{"formula": "Ta₂PdSe₆", "sg": "C2/m", "case": "2D form, thickness of 2 layers", "xc": "PBE+D3(BJ)", "work function [eV]": 5.06}
{"formula": "NiSb₂ (nickel diantimonide)", "sg": "Pnnm", "case": "(001) surface, film 9.7 angstroms in thickness", "xc": "r²SCAN+rVV10", "work function [eV]": 4.76}
{"formula": "TiSnS₂Se₂", "sg": "Pm", "case": "2D form, 1-layer-thick film", "xc": "BLYP", "work function [eV]": 5.51}
{"formula": "NaYAgIn", "case": "slab cut parallel to the (110) plane, thickness ~8 Å, Zn replacing the outermost In atoms", "xc": "PBEsol", "work function [eV]": 3.21}
{"formula": "HfTa₄C₅ (tetratantalum hafnium pentacarbide)", "sg": "C2/m", "case": "(100) surface, film 9.1 angstroms in thickness", "xc": "r²SCAN", "work function [eV]": 4.49}
{"formula": "TiIrO₄ (100)", "sg": "Cmmm", "case": "film 6.4 angstroms in thickness", "xc": "PBE", "work function [eV]": 5.63}
{"formula": "L12 Pt₃Zn (111)", "case": "film 6.7 angstroms in thickness", "xc": "r²SCAN", "work function [eV]": 5.25}
{"formula": "ZrTiGe₂ (112̄0)", "sg": "P6̄m2", "case": "film 4.0 angstroms in thickness", "xc": "PBE", "work function [eV]": 4.09}
{"formula": "WMoSi₄ (110)", "sg": "Imma", "case": "film 7.8 angstroms in thickness", "xc": "LDA", "work function [eV]": 5.03}
{"formula": "C (carbon)", "sg": "R3̄m", "case": "2D form, thickness of 3 layers", "xc": "r²SCAN", "remark": "doubtful", "work function [eV]": 4.35, "expt.": "C (single-layer graphene, P63/mmc): work function 4.57 eV (monolayer)"}
{"formula": "CuGaO₂ (copper gallium oxide)", "case": "F dopant on an O site (F_{O}) (site 3 of 4) in a sheet, dopant: F, 25%", "xc": "PBEsol", "remark": "doubtful", "work function [eV]": 4.85}
{"formula": "ZrTiSe₄", "sg": "P2/m", "case": "2D form, thickness of 3 layers", "xc": "PBE+D3(BJ)", "work function [eV]": 5.36}
{"formula": "ZrTaC₂ (110)", "sg": "P4/mmm", "case": "film 9.1 angstroms in thickness", "xc": "PBE", "work function [eV]": 3.66}
{"formula": "Sc2Ni2Sn", "sg": "P4/mbm", "case": "(100) surface, 3.5 Å film", "xc": "r²SCAN", "work function [eV]": 3.21}
{"formula": "NbS₂ (niobium disulfide)", "case": "neutral Nb vacancy (V_{Nb}) in a sheet, 36 atoms/cell", "xc": "r²SCAN+SOC", "work function [eV]": 6.25}
{"formula": "InN", "case": "(110) film, about 8 Å thick, with Ga for the outermost In", "xc": "PBEsol", "work function [eV]": 5.30}